First-principles data

orthorhombic Al3GaSb2Bi2 in Fmm2, No. 42 / hybrid DFT (HSE06) (remark: without LO-TO splitting) / highest phonon wavenumber at q = 0 (without LO–TO splitting) 323 cm^-1
VNb2W3 in P4/mmm / DFT (PBEsol) (remark: without LO-TO splitting) / highest phonon wavenumber at q = 0 (without LO–TO splitting) 305 cm^-1
tetragonal magnesium iridium nickel carbide MgIrNi2C in P4/mmm, No. 123 / PET-OMat-S (machine-learned potential) (remark: without LO-TO splitting) / highest phonon wavenumber at q = 0 (without LO–TO splitting) 626 cm^-1
tetragonal LaPdGe2Si in I4mm, No. 107, biaxial ε_∥ = -2%, (100) plane / DFT (r2SCAN) (remark: without LO-TO splitting) / highest phonon wavenumber at q = 0 (without LO–TO splitting) 345 cm^-1
orthorhombic Y5SbP4 in Immm, No. 71, +4.5% [010]/[001] shear strain / SevenNet-0 (machine-learned potential) (remark: without LO-TO splitting) / highest phonon wavenumber at q = 0 (without LO–TO splitting) 293 cm^-1
tetragonal strontium palladium copper germanide SrPdCuGe2 in I-4m2, No. 119 / DFT (PBEsol) (remark: without LO-TO splitting) / highest phonon wavenumber at q = 0 (without LO–TO splitting) 215 cm^-1
lonsdaleite (C) in P63/mmc, started as lonsdaleite / r2SCAN+rVV10 (remark: without LO-TO splitting) / highest phonon wavenumber at q = 0 (without LO–TO splitting) 1329 cm^-1; vs observed: C (diamond, Fd-3m): highest zone-centre phonon 1333 cm⁻¹ (single crystal, confocal micro-Raman)
tetragonal zirconium nickel phosphide ZrNi2P2 in I4/mmm, No. 139 / hybrid DFT (HSE06) (remark: without LO-TO splitting) / highest phonon wavenumber at q = 0 (without LO–TO splitting) 487 cm^-1
orthorhombic cobalt nitride Co2N in Pnnm, No. 58, biaxial ε_∥ = +1.6%, (001) plane / DFT (r2SCAN) (remark: without LO-TO splitting) / highest phonon wavenumber at q = 0 (without LO–TO splitting) 598 cm^-1
rhombohedral cesium sodium lanthanum iodide CsNa2LaI6 in R3, No. 146 / DFT (r2SCAN) (remark: without LO-TO splitting) / highest phonon wavenumber at q = 0 (without LO–TO splitting) 150 cm^-1
rhombohedral RbBrF2 in R-3m, No. 166, biaxial ε_∥ = -0.75%, (0001) plane / DFT (PBEsol) (remark: without LO-TO splitting) / highest phonon wavenumber at q = 0 (without LO–TO splitting) 457 cm^-1
Mo2IrZn in P4/mmm / DFT (PBEsol) (remark: without LO-TO splitting) / highest phonon wavenumber at q = 0 (without LO–TO splitting) 241 cm^-1
hexagonal LiLuZn intermetallic in P-62m, No. 189 / hybrid DFT (HSE06) (remark: without LO-TO splitting) / highest phonon wavenumber at q = 0 (without LO–TO splitting) 393 cm^-1
rhombohedral LaAlCO in R-3m, No. 166 / SevenNet-l3i5+D3(BJ) (machine-learned potential) (remark: without LO-TO splitting) / highest phonon wavenumber at q = 0 (without LO–TO splitting) 666 cm^-1
w-BN in P63mc, +0.5% biaxial strain in the (11-20) plane / DFT (PBEsol) (remark: without LO-TO splitting) / highest phonon wavenumber at q = 0 (without LO–TO splitting) 1110 cm^-1; vs observed: unstrained BN (hexagonal, AA' stacking, P63/mmc): highest zone-centre phonon 1366 cm⁻¹ (Raman spectroscopy)
monoclinic Sb2O2S in C2/c, No. 15 / DFT (r2SCAN) (remark: without LO-TO splitting) / highest phonon wavenumber at q = 0 (without LO–TO splitting) 558 cm^-1
tetragonal titanium platinum indium antimonide Ti2Pt2InSb in I-42d, No. 122 / PET-OMat-S (machine-learned potential) (remark: without LO-TO splitting) / highest phonon wavenumber at q = 0 (without LO–TO splitting) 255 cm^-1
hexagonal SnSeTe in P63mc, No. 186 / rVV10 (remark: doubtful: it relaxed to a cell whose proportions differ from the given one's by over 8%; without LO-TO splitting) / highest phonon wavenumber at q = 0 (without LO–TO splitting) 174 cm^-1
Pb3Sn2SeTe4 in R-3m / hybrid DFT (HSE06) (remark: without LO-TO splitting) / highest phonon wavenumber at q = 0 (without LO–TO splitting) 138 cm^-1
ZnAl2O4 spinel / DFT (r2SCAN) (remark: without LO-TO splitting) / highest phonon wavenumber at q = 0 (without LO–TO splitting) 781 cm^-1; vs observed: highest zone-centre phonon 758 cm⁻¹ (single crystal, Raman)
monoclinic CsRbThPbS4 in P2/m, No. 10 / DFT (PBEsol) (remark: without LO-TO splitting) / highest phonon wavenumber at q = 0 (without LO–TO splitting) 286 cm^-1
tetragonal lithium beryllium arsenide LiBeAs in P4/nmm, No. 129 / DFT (PBEsol) (remark: without LO-TO splitting) / highest phonon wavenumber at q = 0 (without LO–TO splitting) 565 cm^-1
rhombohedral PtAl4 intermetallic in R-3m, No. 166 / DFT (PBEsol) (remark: without LO-TO splitting) / highest phonon wavenumber at q = 0 (without LO–TO splitting) 370 cm^-1
cubic lithium platinum hydride Li2PtH6 in Fm-3m, No. 225, biaxial ε_∥ = +3.6%, (001) plane / DFT (LDA) (remark: without LO-TO splitting) / highest phonon wavenumber at q = 0 (without LO–TO splitting) 2134 cm^-1